Computed values

Fe2Pd3Cu in P4/mmm; EAM (force field) (remark: without LO-TO splitting); highest optical phonon frequency at Γ: 244 cm^-1
CuIn in P63/mmc, -3% uniaxial strain along [1-100]; hybrid DFT (HSE06) (remark: doubtful: the k-mesh, or the interpolation on it, may be too coarse; without LO-TO splitting); highest optical phonon frequency at Γ: 214 cm^-1
AgBO2 in C2/m; HSE12s (remark: without LO-TO splitting); highest optical phonon frequency at Γ: 1286 cm^-1
titanite-type CaSi2O5; DFT-PBEsol (remark: without LO-TO splitting); highest optical phonon frequency at Γ: 998 cm^-1
ordered Sn0.25Si0.75O2 in Pmmm; DFT (LDA) (remark: without LO-TO splitting); highest optical phonon frequency at Γ: 956 cm^-1
wurtzite CdS; DFT (r2SCAN) (remark: without LO-TO splitting); highest optical phonon frequency at Γ: 297 cm^-1 [experiment: CdS (F-43m): highest zone-centre phonon = 246 cm⁻¹ (film, 4.1 nm, 100 K, in situ resonant Raman)]
GaAlB3N5 in R3m; hybrid DFT (HSE06) (remark: without LO-TO splitting); highest optical phonon frequency at Γ: 1258 cm^-1
Heusler MnCo2Ti in Fm-3m, on the lattice of MnCo2Sn; PET-OMat-S (machine-learned potential) (remark: without LO-TO splitting); highest optical phonon frequency at Γ: 226 cm^-1